When Sr3Al2Si2 [Immm] is calculated with r2SCAN, the density of states within about 0.2 eV of the Fermi level is 0.265 states/eV per atom. We ran PBEsol on ZrTaC2 [P-6m2] (on the lattice of ZrWC2) and found that its phonon-limited resistivity at 300 K is 38.6 μΩ cm. When PbAg2S2 [P-3m1] is calculated with PET-OMat-S (machine-learned potential), the shear modulus (Hill average) is 17.66 GPa, the Young's modulus (Hill average) is 47.80 GPa, the elastic constant C11 is 79.88 GPa, the elastic constant C12 is 44.85 GPa, the elastic constant C13 is 41.83 GPa and the elastic constant C33 is 73.66 GPa. We ran LDA on beryllium [P6_3/mmc] (at 1.5 GPa) and found that its density of states within about 0.2 eV of the Fermi level is 0.049 states/eV per atom. When CuZn [Pm-3m] (on the lattice of AuZn) is calculated with PBEsol, the elastic constant C44 is 39.85 GPa, the Drude plasma energy (mean over directions) is 9.066 eV, the resistivity times mean free path, ρλ (mean over directions) is 7.903 10⁻¹⁶ Ω m² and the Poisson's ratio (Hill average) is 0.318. Experimentally, unstrained CuZn (Pm-3m) has a C44 of 82.4 GPa (single crystal) and a Poisson's ratio of 0.356 (298 K, adiabatic, Hill average of single-crystal elastic constants, ultrasonic). When RuMg [P-6m2] is calculated with r2SCAN, the volume is 15.1 Å³/atom. When Sc2InN3 [I4/mmm] (+2.4% uniaxial strain along [001]) is calculated with PBEsol, the calculated band gap is 0.41 eV. We ran PET-OMAD-S (machine-learned potential) on nickel monoaluminide [R-3m] and found that its shear modulus (Hill average) is 61.54 GPa, its Young's modulus (Hill average) is 163.1 GPa, its elastic constant C11 is 187.7 GPa, its elastic constant C12 is 139.6 GPa, its elastic constant C44 is 113.2 GPa and its highest zone-centre vibration of the computed cell is 329.4 cm⁻¹. In the lab, NiAl (Pm-3m) shows a shear modulus of 71.5 GPa (polycrystal, 295 K). In the lab, NiAl (Pm-3m) shows a Young's modulus of 188 GPa. When L10 PtZn [P4/mmm] is calculated with optB88-vdW, the lowest optical phonon at the zone centre (negative if imaginary) is 144.3 cm⁻¹. We ran PBEsol on Al6PN5 [P31m] and found that its bulk modulus is 172 GPa. When TaHf2N3 [P-6m2] is calculated with r2SCAN, the calculated band gap is 0.00 eV. When zinc-blende indium phosphide [F-43m] (+1.5% uniaxial strain along [001]) is calculated with HSE06, the calculated smallest direct gap is 1.427 eV. When unstrained InP (zincblende, F-43m) is measured, the band gap is 1.41 eV (0 K). We ran PBE on NbW3 [Pm-3m] and found that its lowest optical phonon at the zone centre (negative if imaginary) is 98.41 cm⁻¹. When zinc-blende TiC [F-43m] is calculated with PBEsol, the mean electron effective mass is 0.51 m_e. When CdZnS2 [P-4m2] is calculated with MS2, the volume is 22.2 Å³/atom. When Ru2Al3 [I4/mmm] is calculated with PET-OMAD-S (machine-learned potential), the volume is 13.4 Å³/atom.